Task: estimate the r2SCAN meta-GGA result for hexagonal CsCu3P2 [#194].
Answer: density ρ 4.12 g cm⁻³, formation energy with respect to competing phases 176 meV/atom and cohesive energy Ec 3.30 eV per atom

Q: What does PBEsol+DMFT at 600 K give for cubic LaMn7O12?
A: The share of the density of states projected onto magnetic ions at the poorer gap edge in dynamical mean-field theory (0 if there is no gap or a wide band sets it) is 0.0 % and the DMFT lasting moment m averaged over the Mn sites is 3.9 μB.

Q: What does r2SCAN meta-GGA give for monoclinic Fe3O5 [#15]?
A: The largest site-resolved magnetic moment is 3.62 μB, the saturation magnetisation μ_0M_s is 0.00 T and the energy of the lowest non-ferromagnetic order relative to the ferromagnetic state is -250.9 meV per magnetic atom.

Q: What does r2SCAN+rVV10 give for CsNaTiS3 [Cmcm]?
A: The heat of formation is -1.58 eV per atom.

Task: estimate the G0W0 with spin-orbit coupling result for monoclinic BiTeI [#12].
Answer: computed band gap 1.07 eV
Experiment gives BiTeI (trigonal layered ambient-pressure phase, P3m1) a band gap of 0.38 eV.

Task: estimate the PBEsol+U result for Ce2UO5 [R-3m].
Answer: static k value 24.2

Task: estimate the r2SCAN+U result for La2ZnFeO6 [P21/c].
Answer: largest site-resolved magnetic moment 3.52 μB, saturation magnetisation μ_0M_s 0.39 T, absolute spin polarisation at the Fermi level 100 % and energy of the lowest non-ferromagnetic order relative to the ferromagnetic state 28 meV per magnetic atom

Q: What does r2SCAN+D4 give for orthorhombic NH2Cl [#36]?
A: The heat of formation is -0.11 eV per atom.

Q: What does r2SCAN meta-GGA give for orthorhombic Na2S [#38]?
A: The heat of formation is -1.23 eV per atom.
As measured, Na2S (Fm-3m) has a formation enthalpy of -364.8 kJ/mol (298 K).

Q: What does r2SCAN meta-GGA give for Mn2Fe2Ge [Cmcm]?
A: The magnetization M is 0.00 Bohr magnetons per atom.

Q: What does r2SCAN meta-GGA give for cubic Ba3SbI3 [#221]?
A: The high-frequency dielectric constant ε∞ (r2SCAN) is 5.14.

Task: estimate the r2SCAN+rVV10 result for Ba2AgCoS4 [P21/m].
Answer: heat of formation -1.37 eV per atom

Q: What does GGA-PBE give for cubic Nb7Sn [#229]?
A: The density ρ is 8.63 g cm⁻³, the formation energy with respect to competing phases is 19 meV/atom, the cohesive energy Ec is 6.58 eV per atom and the density of states at the Fermi level is 0.75 per eV per atom.

Task: estimate the r2SCAN meta-GGA result for tetragonal RbAg2AsS4 [#121].
Answer: volume per atom 24.4 Å^3/atom

Q: What does r2SCAN meta-GGA give for cubic Zr4Ir2N [#227]?
A: The magnetization M is 0.00 Bohr magnetons per atom.

Task: estimate the r2SCAN meta-GGA result for NiPtO2 [R-3m].
Answer: density ρ 11.15 g cm⁻³, formation energy with respect to competing phases -87 meV/atom, cohesive energy Ec 4.93 eV per atom and density of states at the Fermi level 0.41 per eV per atom

Task: estimate the r2SCAN+U result for monoclinic W2O5 [#15].
Answer: computed minimum direct band gap 0.97 eV

Task: estimate the r2SCAN+rVV10 result for tetragonal Co2SeI2 [#119].
Answer: computed band gap 0.93 eV

Task: estimate the r2SCAN meta-GGA result for cubic Cu3Sn [#221].
Answer: volume per atom 14.0 Å^3/atom
Experimentally, Cu3Sn (Cmcm) has a volume of 14.28 Å³/atom (293 K, diffraction).

Q: What does r2SCAN meta-GGA give for Li5Ni3N3 [P-62m]?
A: The volume per atom is 11.4 Å^3/atom.

Task: estimate the r2SCAN meta-GGA result for tetragonal SrCrO2 [#122].
Answer: volume per atom 14.1 Å^3/atom

Task: estimate the r2SCAN meta-GGA result for orthorhombic RhH2 [#58].
Answer: volume per atom 7.3 Å^3/atom

Q: What does r2SCAN+U give for monoclinic Ca2MnPoO6 [#11]?
A: The density ρ is 5.78 g cm⁻³, the formation energy with respect to competing phases is 97 meV/atom and the density of states at the Fermi level is 0.13 per eV per atom.

Task: estimate the r2SCAN meta-GGA result for orthorhombic Cu3MnTe2S2 [#35].
Answer: computed band gap 0.00 eV

Q: What does r2SCAN meta-GGA give for orthorhombic ZrIn4 [#65]?
A: The density ρ is 7.86 g cm⁻³, the cohesive energy Ec is 3.24 eV per atom and the density of states at the Fermi level is 0.57 per eV per atom.

Q: What does r2SCAN meta-GGA give for orthorhombic LuPb2 [#63] (non-spin-polarized)?
A: The density ρ is 11.89 g cm⁻³, the cohesive energy Ec is 3.67 eV per atom and the density of states at the Fermi level is 0.48 per eV per atom.

Q: What does r2SCAN meta-GGA give for cubic Ti3Tc [#225] (non-spin-polarized)?
A: The K0 is 156 GPa.

Q: What does HSE06 hybrid DFT give for LuSbSe3 [Pnma]?
A: The computed minimum direct band gap is 1.54 eV.

Q: What does HSE06 hybrid DFT give for trigonal BiCmCl6 [#147]?
A: The computed minimum direct band gap is 4.76 eV.

Q: What does GGA-PBE give for orthorhombic Li9VAs4 [#35]?
A: The largest site-resolved magnetic moment is 1.70 μB, the saturation magnetisation μ_0M_s is 0.10 T, the absolute spin polarisation at the Fermi level is 100 % and the energy of the lowest non-ferromagnetic order relative to the ferromagnetic state is 38 meV per magnetic atom.

Task: estimate the rev-vdW-DF2 result for TiCl2 [P-3m1].
Answer: volume per atom 19.2 Å^3/atom

Task: estimate the r2SCAN+rVV10 result for monoclinic TiAs2S5 [#5].
Answer: computed difference between the minimum direct gap and the fundamental band gap of the freestanding monolayer 0.00 eV, ionisation energy of a free-standing layer 5.75 eV, vacuum level offset ΔE_vac between the two sides of an isolated layer 0.00 eV, computed bandgap difference ΔEg (isolated layer minus bulk crystal) 0.30 eV and net magnetic moment per unit area of a freestanding monolayer 0 μB per nm²